Calculated properties

Within HSE06@PBE, a (1 0 0)-oriented surface of YZnAsO (P4/nmm, #129) (4.0 Å thick layer) is found to have a VBM depth below vacuum of 4.7 eV.
Within PBE+D3(BJ), a (0 1 0)-oriented surface of AgBi₂S₃Br (P2₁/m, #11) (10.0 Å thick layer) is found to have a VBM depth below vacuum of 5.3 eV.
Within r²SCAN+D4, a (1 1 0)-oriented surface of periclase (magnesium oxide) (19.3 Å thick layer) is found to have a VBM depth below vacuum of 4.8 eV. In the lab, MgO (Fm-3m) shows an ionisation energy of 6.7 eV (MIES).
The point defect Se_{Cl} (next to 1 Mg and 2 Zn) in a sheet of Mg₂ZnCl₆ (sublattice concentration 1/18) was studied in LDA (remark: doubtful), where its VBM depth below vacuum equals 7.2 eV.
A (0 1 0)-oriented surface of ZrHfO₄ (P2₁/m, #11) (6.9 Å thick layer) was studied in PBEsol, where its VBM depth below vacuum equals 6.9 eV.
Within RPBE, a (1 1 0)-oriented surface of zinc blende gallium phosphide (15.4 Å thick layer) is found to have a VBM depth below vacuum of 5.2 eV. Measurements on it find an ionisation energy of 6.01 eV ((110) face).
Within PBEsol, the (100) surface of ZnCl2 (Pna21) (9.6 Å film) is found to have a VBM depth below vacuum of 7.1 eV.
The (11-20) surface of Zn2SeTe (P3m1) (4.2 Å film) was studied in PBE, where its VBM depth below vacuum equals 5.8 eV.
Within PBEsol, a (1 0 1)-oriented surface of NaGaTe₂ (I4/mcm, #140) (10.4 Å thick layer) is found to have a VBM depth below vacuum of 5.0 eV.
Within r2SCAN, a freestanding sheet of tetradymite-type Bi₂SeTe₂ (R3̄m, #166) (2-layer slab) is found to have a VBM depth below vacuum of 5.4 eV.
Within LDA, a (112̄0)-oriented surface of MgZnO₂ (P3m1, #156) (6.6 Å thick layer) is found to have a VBM depth below vacuum of 6.2 eV.
Within r2SCAN, a (112̄0)-oriented surface of MgZn₃S₂Se₂ (P3m1, #156) (4.0 Å thick layer) is found to have a VBM depth below vacuum of 6.4 eV.
A freestanding sheet of GeCrTe₃ (R3̄, #148) (2-layer slab) was studied in LDA+U, where its VBM depth below vacuum equals 5.1 eV.
A (0 1 0)-oriented surface of GeSi₃ (Imm2, #44) (6.4 Å thick hydrogen-passivated film) was studied in r2SCAN, where its VBM depth below vacuum equals 4.8 eV.
Within r²SCAN+rVV10, a sheet of MgSn5O6 (Pmm2) (1 layer) (remark: doubtful) is found to have a VBM depth below vacuum of 5.8 eV.
Within r2SCAN, a (0 0 1)-oriented surface of open-framework silicon (Si24) (Cmcm, #63) (6.4 Å thick hydrogen-passivated film) is found to have a VBM depth below vacuum of 4.7 eV.
Within HSE06@PBE, a (1 1 0)-oriented surface of zinc blende SiGe (4.0 Å thick hydrogen-passivated film) is found to have a VBM depth below vacuum of 5.5 eV.
A freestanding sheet of gamma-gallium selenide (3-layer slab) was studied in r²SCAN+D4, where its VBM depth below vacuum equals 5.6 eV. In the lab, GaSe (phase not stated) shows an ionisation energy of 5.4 eV.
Within r2SCAN, a (1 1 0)-oriented surface of chalcopyrite-type zinc tin antimonide (8.9 Å thick layer) is found to have a VBM depth below vacuum of 4.7 eV.
A (0 1 0)-oriented surface of magnesium silicon phosphide (MgSiP₂) (Pna2₁, #33) (4.0 Å thick layer) was studied in PBE, where its VBM depth below vacuum equals 5.9 eV.
Within PBE+D3(BJ), a freestanding sheet of Bi₂Sb₂STe₅ (Pm, #6) (1L nanosheet) (remark: doubtful) is found to have a VBM depth below vacuum of 5.3 eV.
Within PBEsol, a (0 0 1)-oriented surface of strontium hafnate (SrHfO₃) (Pnma, #62) (11.5 Å thick layer) is found to have a VBM depth below vacuum of 5.8 eV.
A (101̄0)-oriented surface of wurtzite aluminum phosphide (P6₃mc, #186) (16.7 Å thick layer) was studied in PBEsol, where its VBM depth below vacuum equals 5.7 eV.
A (1 1 0)-oriented surface of YScInN₃ (I4mm, #107) (4.7 Å thick layer) was studied in PBE, where its VBM depth below vacuum equals 3.6 eV.
Within r2SCAN, a freestanding sheet of HfSSe (C2/m, #12) (3-layer slab) is found to have a VBM depth below vacuum of 6.0 eV.
Within HSE06@PBE, a (112̄0)-oriented surface of Ga₃P₂As (P3m1, #156) (5.8 Å thick layer) is found to have a VBM depth below vacuum of 5.7 eV.
Within LDA, a (0 0 1)-oriented surface of rutile tin dioxide (6.4 Å thick layer) is found to have a VBM depth below vacuum of 7.0 eV. Measurements on SnO2 (P42/mnm) find an ionisation energy of 7.9 eV (valence band maximum relative to vacuum).
Within HSE06, a sheet of GeSb2Te4 (R3m) (1 layer) (remark: doubtful) is found to have a VBM depth below vacuum of 5.4 eV.
A (112̄0)-oriented surface of GaAlAsSb (P3m1, #156) (8.4 Å thick layer) was studied in r2SCAN, where its VBM depth below vacuum equals 5.2 eV.
A freestanding sheet of alpha-zirconium nitride bromide (1L nanosheet) was studied in LDA, where its VBM depth below vacuum equals 6.6 eV.
Within r²SCAN+D3(BJ), a sheet of TlGaSeTe (R3m) (3 layers) (remark: doubtful) is found to have a VBM depth below vacuum of 3.8 eV.
A sheet of MoSeTe (R3m) (3 layers) was studied in LDA (remark: doubtful), where its VBM depth below vacuum equals 5.7 eV.